neodymium indate perovskite by hybrid DFT (HSE06) (remark: 4f levels left out) => calculated min. direct gap 4.24 eV, calculated band gap with SOC 4.23 eV; vs expt.: optical gap = 4.13 eV (powder, diffuse reflectance)
Ti7Nb8AgC16 (P-1) by DFT (r2SCAN) => modulus of elasticity in shear 178 GPa, elastic modulus 439 GPa
Er4Sb3Se (No. 166), (01-18) face by DFT (r2SCAN) => r2SCAN E_ads(H2, molecular) -0.22 eV
Cs4Au (No. 65), (2 0 1) face by r²SCAN+rVV10 => WF 1.97 eV
SrBe8Cd7Sn16P32 (P-4), (121) surface by DFT (r2SCAN) => specific surface energy 0.77 J/m2
Y3ZnC3 (No. 51), (1 0 2) face by r²SCAN+D4 => specific surface energy 1.63 J/m2
Hf3Al3N (No. 227) by DFT (r2SCAN) => magnetic moment per atom 0.00 μ_B/atom
TaON (tantalum oxynitride) (No. 12), hydrogen interstitial (H_i) by the study of a defect (r²SCAN, against HSE06's band edges) => defect formation enthalpy at mid-gap EF under the growth conditions most favourable to the defect 0.25 eV
Ga2SnTe (No. 122), (1 1 0) face by HSE06, as a correction to r²SCAN+rVV10 => ionization energy (HSE06) 4.71 eV, EA (HSE06, most stable surface) 4.01 eV
Ag24TcP7Te32 (P1) by hybrid DFT (HSE06) => calculated VBM–CBM gap 0.90 eV
CdInPSe (No. 160), magnesium-on-indium substitution (Mg_In) by the study of a defect (r²SCAN+rVV10, against HSE06's band edges) => defect formation enthalpy at mid-gap EF under the growth conditions most favourable to the defect 0.95 eV
Bi3NbO7 (C2221) by HSE06 with spin-orbit coupling where it matters, at 300 K => HSE06 electron DOS mass 0.71 m_0